Calculated properties

| Formula | Space group | System | Theory | V/N [Å^3/atom] | measured |
|---|---|---|---|---|---|
| potassium thioantimonate (K3SbS4) | Cmc21 | -1% biaxial strain in the (001) plane | PBE | 30.3 | unstrained K3SbS4 (Cmc21): volume 29.12 Å³/atom (diffraction) |
| LuPb2AsS6 | P4/mmm | - | SevenNet-0 (machine-learned potential) | 24.5 | - |
| SnSi2CGe2 | Imm2 | +1.6% uniaxial strain along [010] | LDA | 18.8 | - |
| diamond-cubic germanium | Fd-3m | - | PBE | 24.2 | volume 22.64 Å³/atom (298 K, diffraction) |
| K6ZnSe4 | P63mc | -0.75% biaxial strain in the (0001) plane | PET-OMat-S (machine-learned potential) | 33.1 | - |
| MoSi2-type AlAu2 | I4/mmm | - | PET-OMat-S (machine-learned potential) | 16.7 | - |
| VGe2Sb | R3m | - | PBE | 20.4 | - |
| 4H-SiC | P63mc | +3% biaxial strain in the (0001) plane | revPBE | 11.3 | unstrained SiC (R3m): volume 10.33 Å³/atom (diffraction) |
| CsGaF4 | I-4m2 | - | PBE | 21.8 | - |
| rock-salt silver(I) bromide | - | +1% biaxial strain in the (111) plane | PW91 | 24.9 | unstrained AgBr (Fm-3m): volume 24.07 Å³/atom (diffraction) |
| Zr8N5 | P-4m2 | - | r2SCAN | 15.0 | - |
| pyrophanite (manganese(II) titanate) | - | -1.5% biaxial strain in the (0001) plane | PBEsol | 10.3 | unstrained MnTiO3 (R-3): volume 10.89 Å³/atom (diffraction) |
| KAu3S2 | C2/m | - | r2SCAN | 26.4 | - |
| ordered InP0.5As0.5 | Cm | - | PBE | 28.0 | - |
| ordered Ge0.9375Si0.0625 | P3m1 | -2.4% biaxial strain in the (0001) plane | Tersoff (force field) | 21.6 | - |
| HfTa2NbC4 | Cm | -0.75% biaxial strain in the (001) plane | PBEsol | 11.1 | - |
| Si2C3 | I-4m2 | -2.4% uniaxial strain along [001] | CHGNet 0.3.0 (machine-learned potential) | 9.5 | - |
| InAuO | P4/mmm | - | PBE | 18.3 | - |
| RhNiCu | P3m1 | - | SevenNet-0 (machine-learned potential) | 12.6 | - |
| Sb2Ba2CuO6 | I4/mmm | - | vdW-DF-C09 | 15.9 | - |
| In3PAsSb | P3m1 | - | LDA | 28.9 | - |
| GeGa2Te4 | I-4m2 | - | PET-OMat-S (machine-learned potential) | 28.5 | - |
| Lu2Si2O7 | C2/m | - | SevenNet-l3i5 (machine-learned potential) | 12.7 | volume 12.51 Å³/atom (293 K, diffraction) |
| AlB2-type TaB2 | P6/mmm | +1.5% biaxial strain in the (0001) plane | PET-OMat-S (machine-learned potential) | 9.4 | unstrained TaB2 (P6/mmm): volume 8.81 Å³/atom (diffraction) |